- PdCl2 (R-3m): rev-vdW-DF2 V/N 20.8 A^3/atom; vs experimental value: PdCl2 (Pnnm): volume = 23.33 Å³/atom (diffraction)
- Nb3Hg (Pm-3n): DFT-PBEsol V/N 17.9 A^3/atom
- Li2Al3Ag3 (Pmmm), (1+1) SL: TPSS density of electronic states g(E) within roughly 0.4 eV on either side of the Fermi level 0.231 states/eV per atom
- cobalt(II) bromide, 2D sheet: vdW-DF2 E_vac − E_VBM 6.37 eV
- CoI2, sheet, two layers, parallel, I over I: DFT-HSE06 (remark: doubtful: this k-mesh is coarse for a metal) work function 5.37 eV
- fcc gold: DFT-r2SCAN density of electronic states g(E) within roughly 0.4 eV on either side of the Fermi level 0.270 states/eV per atom, direction-averaged Drude plasma frequency 9.110 eV, directionally averaged resistivity–mean free path product 8.548 10⁻¹⁶ Ω m²; vs experimental value: plasma energy = 8.89 eV (Drude fit to optical data)
- molybdenum ditelluride, 2D sheet: MS2 computed direct band gap 1.143 eV
- Sr4As2O (I4/mmm): HSE06@PBE computed bandgap energy 1.96 eV
- WSSe, sheet: DFT-r2SCAN (remark: doubtful: it includes the strain energy of another functional's geometry) E_form -0.73 eV/atom
- SiSSe, 2D sheet, parallel-stacked bilayer, Se on top of Se: HSE06@PBE computed direct band gap 1.994 eV
- FeCoB2 (Pmn21): SevenNet-0 (machine-learned potential) V/N 7.8 A^3/atom
- BeSiCS, sheet, two layers, turned 180°, S over C: DFT-r2SCAN (remark: doubtful) work function 4.99 eV
- PdIr (P-3m1), (2+2) SL: PET-OMAD-S (machine-learned potential) V/N 14.3 A^3/atom
- WCrN2 (P63/mmc): DFT-PBEsol V/N 9.1 A^3/atom
- molybdenum diselenide, 2D sheet, double layer, interlayer rotation 180°, Se–Se eclipsed across the interface: PBE+D2 conduction band minimum below the vacuum level 3.86 eV
- NbWAlC (P63mc): DFT-r2SCAN computed bandgap energy 0.00 eV
- zirconium nitride bromide, 2D sheet, bilayer, 0° twist, Br atop Zr: PBE+D3(BJ) conduction band minimum below the vacuum level 4.61 eV
- Ta4MoWCo2 (P4/nmm), (2+2) SL: DFT-PBE V/N 15.8 A^3/atom
- CoPtNi2 (P2/m): DFT-PBEsol density of electronic states g(E) within roughly 0.4 eV on either side of the Fermi level 1.339 states/eV per atom, near-EF spin polarization -60.72 %, largest atomic spin magnetic moment 1.713 μB
- AgIn (C2/m): DFT-r2SCAN E_form 0.01 eV/atom
- B3 aluminum antimonide: PET-OMAD-S (machine-learned potential) Hill-averaged shear modulus GH 29.40 GPa, aggregate Young's modulus Y (VRH) 73.12 GPa, elastic stiffness constant C11 74.40 GPa, elastic stiffness constant C12 34.00 GPa, elastic stiffness constant C44 37.82 GPa; vs experimental value: shear modulus = 32.5 GPa (isotropic average), Young's modulus = 83 GPa (polycrystal, 298 K), C11 = 89.4 GPa (ZnS type, single crystal, adiabatic), C12 = 44.2 GPa (single crystal, 298 K, adiabatic), C44 = 41.6 GPa (cubic ZnS structure)
- boron antimonide, 2D sheet, double layer, interlayer rotation 180°, Sb–Sb eclipsed across the interface: DFT (LDA) work function 4.55 eV
- ordered Ta0.5Nb0.5C (P-6m2): DFT-PBEsol V/N 11.3 A^3/atom
- Co2Pt2CuNi (Pmn21), 2 + 2 superlattice: DFT-PBEsol average distance between Cu and its 12 nearest neighbours 2.598 Å
- CoNiGe4 (P4/mmm): PET-OMat-S (machine-learned potential) elastic stiffness constant C44 32.20 GPa, largest normal-mode wavenumber at the simulation cell's Brillouin-zone center 245.0 cm⁻¹
- ZnCdC2O6 (R-3), (1+1) SL: HSE06@PBE computed bandgap energy 5.28 eV
- tantalum disulfide, 2D sheet: DFT-r2SCAN (remark: doubtful: it includes the strain energy of another functional's geometry) E_form -1.19 eV/atom
- fcc nickel: DFT-PBE V/N 10.9 A^3/atom; vs experimental value: volume = 10.94 Å³/atom (diffraction)
- LaPd2Ga2 (P4/nmm): DFT-r2SCAN (remark: doubtful: it includes the strain energy of another functional's geometry) E_form -0.88 eV/atom
- Fe4CoNiPt2 (Pmmm), 1 + 1 superlattice: DFT (LDA) density of electronic states g(E) within roughly 0.4 eV on either side of the Fermi level 1.132 states/eV per atom, near-EF spin polarization -13.49 %, largest atomic spin magnetic moment 2.568 μB
- ordered EuS0.5Te0.5 (P4/mmm): DFT-PBE computed bandgap energy 0.00 eV
- ordered TaAs0.5P0.5 (Imm2): DFT-PBEsol V/N 16.3 A^3/atom